Calculated properties

Calculations on RbAlSe2 (I4/mcm) with LDA yield a volume per atom of 25.9 Å3/atom.
With r²SCAN, we obtain for AsNbPTa (Pmm2) ((001) biaxial strain, ε = -1%) a volume per atom of 16.5 Å3/atom.
Calculations on Hf2InGa (P4/mmm) with r²SCAN yield a volume per atom of 19.7 Å3/atom.
Calculations on LuZr3 (P-6m2) with LDA yield a volume per atom of 22.5 Å3/atom.
With r²SCAN, we obtain for Mg2Y3In (P-3m1) a volume per atom of 27.0 Å3/atom.
With r²SCAN+rVV10, we obtain for OScZr3 (Pm-3m) a volume per atom of 18.8 Å3/atom.
With LDA, we obtain for stannite-type Cu2GeTe4Zn a volume per atom of 26.3 Å3/atom.
As measured, unstrained TiO (Fm-3m) has a volume of 9.89 Å³/atom (diffraction). With GGA-PBEsol, we obtain for TiO (P-62m) (-0.8% biaxial strain in the (10-10) plane) a volume per atom of 10.0 Å3/atom.
With r²SCAN, we obtain for Rh2Co3Ni (C2/m) (+1% uniaxial strain along [001]) a volume per atom of 12.1 Å3/atom.
With PET-OMAD-S (machine-learned potential), we obtain for LaP2Pt2Sr (P-3m1) a volume per atom of 21.1 Å3/atom.
With r²SCAN, we obtain for HfS4Sr2 (I4/mmm) a volume per atom of 25.8 Å3/atom.
With MACE-MPA-0 (machine-learned potential), we obtain for GaPt4Si (P4/mmm) a volume per atom of 16.2 Å3/atom.